DFT results

cubic AgLi2Tl (space group Fm-3m) (lattice fixed to that of Li2AgSn) was studied in DFT (PBEsol), where its density of states within about 0.2 eV of the Fermi energy equals 0.296 states/eV per atom and its average electron speed at the Fermi level equals 11.09 10⁵ m/s.

ε-tantalum nitride (space group P-62m) (-1.6% [0001] uniaxial strain) was studied in DFT (PBEsol), where its density of states within about 0.2 eV of the Fermi energy equals 0.094 states/eV per atom, its total energy per atom referenced to zero strain equals 6.065 meV/atom and its tension-positive uniaxial stress equals -10.69 GPa.

rhombohedral LaO6PbTi2 (space group R32) was studied in DFT (PBEsol), where its density of states within about 0.2 eV of the Fermi energy equals 0.292 states/eV per atom.

IrPtSi2 (space group Pmc21) was studied in DFT-LDA, where its density of states within about 0.2 eV of the Fermi energy equals 0.152 states/eV per atom.

Within DFT (PBEsol), tetragonal Ag3In4 (space group I4/mmm) is found to have a density of states within about 0.2 eV of the Fermi energy of 0.332 states/eV per atom.

Within optB88-vdW, TiCo (space group P4/nmm) is found to have a density of states within about 0.2 eV of the Fermi energy of 1.147 states/eV per atom and an average electron speed at the Fermi level of 2.698 10⁵ m/s.

cubic lanthanum titanium trioxide (lattice fixed to that of InTiO3) was studied in r2SCAN meta-GGA, where its density of states within about 0.2 eV of the Fermi energy equals 0.386 states/eV per atom.

WTiSi2 (space group R-3m) was studied in DFT-LDA, where its density of states within about 0.2 eV of the Fermi energy equals 0.582 states/eV per atom and its average electron speed at the Fermi level equals 3.999 10⁵ m/s.

Within PBE+D3+SOC, trigonal ordered Sn0.375Si0.125Ge0.5 (space group P3m1) (+1.5% equibiaxial strain in (0001), other strain components zero) is found to have a density of states within about 0.2 eV of the Fermi energy of 0.084 states/eV per atom.

Within DFT (PBEsol), Cu2ZnSnO4 (space group P-3m1) (at 4 GPa) is found to have a density of states within about 0.2 eV of the Fermi energy of 0.546 states/eV per atom and a max. atomic spin moment m_s of 0.003 μ_B.

TiVO4 (space group Cmmm) (on the lattice of TiNbO4) was studied in DFT (PBEsol), where its density of states within about 0.2 eV of the Fermi energy equals 0.514 states/eV per atom, its spin polarization near E_F equals 99.83 % and its max. atomic spin moment m_s equals 0.961 μ_B.

In the lab, unstrained MnSi (B20, P213) shows an ordered moment of 0.4 μB (for Mn, approximate, low-temperature helical phase). Within DFT (PBE), B20 manganese monosilicide (space group P213) (biaxial ε_∥ = -0.5%, (001) plane) is found to have a density of states within about 0.2 eV of the Fermi energy of 0.608 states/eV per atom, a spin polarization near E_F of -53.05 %, a max. atomic spin moment m_s of 1.015 μ_B, a total energy per atom referenced to zero strain of 0.935 meV/atom and a ⟨σ_∥⟩ (tension positive) of -2.245 GPa.

Within WC, Zr2Ag (space group I4/mmm) is found to have a density of states within about 0.2 eV of the Fermi energy of 0.657 states/eV per atom and an average electron speed at the Fermi level of 4.102 10⁵ m/s.

cubic Au3IrN (space group Pm-3m) was studied in DFT-LDA, where its density of states within about 0.2 eV of the Fermi energy equals 0.661 states/eV per atom.

rhombohedral zirconium monobromide (ZrBr) (space group R-3m) was studied in DFT-LDA (remark: doubtful), where its density of states within about 0.2 eV of the Fermi energy equals 0.205 states/eV per atom.

Within r2SCAN meta-GGA, hexagonal platinum monobismuthide (PtBi) (space group P63/mmc) (lattice fixed to that of PtSn) is found to have a density of states within about 0.2 eV of the Fermi energy of 0.400 states/eV per atom and an average electron speed at the Fermi level of 9.694 10⁵ m/s.

When Ni (Fm-3m) is measured, the ordered moment is 0.62 μB (for Ni, neutron scattering), the shear modulus is 80 GPa and the Young's modulus is 207 GPa. Within DFT (PBE), Ni (space group Fm-3m) is found to have a density of states within about 0.2 eV of the Fermi energy of 1.697 states/eV per atom, an average electron speed at the Fermi level of 2.838 10⁵ m/s, a spin polarization near E_F of -79.85 %, a max. atomic spin moment m_s of 0.702 μ_B, a Hill shear modulus of 94.14 GPa and a Hill-averaged Young's modulus of 243.0 GPa.

Ru7Ni3 (space group Amm2) (-0.8% biaxial strain in the (100) plane) was studied in DFT (PBE), where its density of states within about 0.2 eV of the Fermi energy equals 1.144 states/eV per atom, its total energy per atom referenced to zero strain equals 3.137 meV/atom and its ⟨σ_∥⟩ (tension positive) equals -4.695 GPa.

Within DFT (PBE), orthorhombic Si2TaTi (space group Pmm2) is found to have a density of states within about 0.2 eV of the Fermi energy of 0.547 states/eV per atom and an average electron speed at the Fermi level of 4.984 10⁵ m/s.

Within vdW-DF, tetragonal ordered Ca0.5Sr0.5SnSe3 (space group P4/mmm) is found to have a density of states within about 0.2 eV of the Fermi energy of 0.495 states/eV per atom.

rhombohedral AsHg2I (space group R3m) was studied in rSCAN, where its density of states within about 0.2 eV of the Fermi energy equals 0.058 states/eV per atom.

Within DFT-LDA, trigonal copper gallium sulfide (CuGaS2) (space group P3m1) is found to have a density of states within about 0.2 eV of the Fermi energy of 0.095 states/eV per atom.

rhombohedral gallium(III) selenide (Ga2Se3) (space group R-3m) was studied in PBE+D3(BJ), where its density of states within about 0.2 eV of the Fermi energy equals 0.189 states/eV per atom.

Within SCAN, orthorhombic Cu3Pd3Sn2 (space group Pmm2) is found to have a density of states within about 0.2 eV of the Fermi energy of 0.332 states/eV per atom.

Within DFT (PBE), orthorhombic B2CoNi (space group Pmn21) is found to have a density of states within about 0.2 eV of the Fermi energy of 0.455 states/eV per atom.

Within DFT (PBEsol), rhombohedral AlPb (space group R-3m) is found to have a density of states within about 0.2 eV of the Fermi energy of 0.459 states/eV per atom and an average electron speed at the Fermi level of 12.80 10⁵ m/s.

Within DFT-LDA, a two-dimensional crystal of HfS2TaTe2 is found to have a density of states within about 0.2 eV of the Fermi energy of 0.524 states/eV per atom.

hexagonal CuTi (space group P-6m2) was studied in DFT (PBEsol), where its density of states within about 0.2 eV of the Fermi energy equals 1.072 states/eV per atom and its average electron speed at the Fermi level equals 2.932 10⁵ m/s.

Within DFT (PBE), Ru3Al (space group Fm-3m) is found to have a density of states within about 0.2 eV of the Fermi energy of 1.251 states/eV per atom and an average electron speed at the Fermi level of 1.789 10⁵ m/s.

monoclinic GeSSe (space group P21/m) was studied in r2SCAN meta-GGA (remark: doubtful), where its density of states within about 0.2 eV of the Fermi energy equals 0.053 states/eV per atom.

TaWMo2 (space group P2/m) (+2% biaxial strain in the (001) plane, other dimensions held) was studied in DFT (PBE), where its density of states within about 0.2 eV of the Fermi energy equals 0.434 states/eV per atom, its average electron speed at the Fermi level equals 7.013 10⁵ m/s, its total energy per atom referenced to zero strain equals 22.08 meV/atom and its ⟨σ_∥⟩ (tension positive) equals 10.59 GPa.

Within r2SCAN meta-GGA, CdI2-type rhodium ditelluride is found to have a density of states within about 0.2 eV of the Fermi energy of 0.523 states/eV per atom and an average electron speed at the Fermi level of 6.132 10⁵ m/s.